Computed values

| Compound | Space group | System | Functional | Remark | Net magnetic moment [μB per atom] | experimental value |
|---|---|---|---|---|---|---|
| Fe2C (diiron carbide) | I4/mcm | - | r2SCAN+rVV10 | - | 1.4 | Fe2C (ε): saturation moment per atom = 1.15 μB |
| AgMnInSe3 | P1 | - | MVS | - | 0.0 | - |
| CaMnSi2O6 | R-3 | - | PBEsol+U | - | 0.5 | - |
| Fe3Ni2 intermetallic | I4/mmm | - | r2SCAN | - | 2.0 | Fe0.6Ni0.4 (alloy, Fm-3m): saturation moment per atom = 1.78 μB (magnetisation) |
| VNi2Si2 | I4/mmm | - | WC | - | 0.2 | - |
| FeCuZn6 | P4/mmm | - | r2SCAN+rVV10 | not the ground state | 0.3 | - |
| MgMnPt2 intermetallic | Pmmm | at 3 gigapascals | PBEsol | - | 0.0 | - |
| HfMnPdRh intermetallic | F-43m | - | OFR2 | - | 1.1 | - |
| L12 TiCo3 | - | (110)-plane biaxial strain: +2.4%, cell clamped out of plane | MS-B86bl | doubtful | 0.7 | - |
| manganese silicide Mn5Si | R32 | - | WC | - | 0.2 | - |
| ZrAl2Mn3 | P4/mmm | - | PBEsol | doubtful: it relaxed to a cell whose proportions differ from the given one's by over 8% | 0.8 | - |
| MnPt5 intermetallic | Cmmm | - | HSEsol | - | 1.0 | - |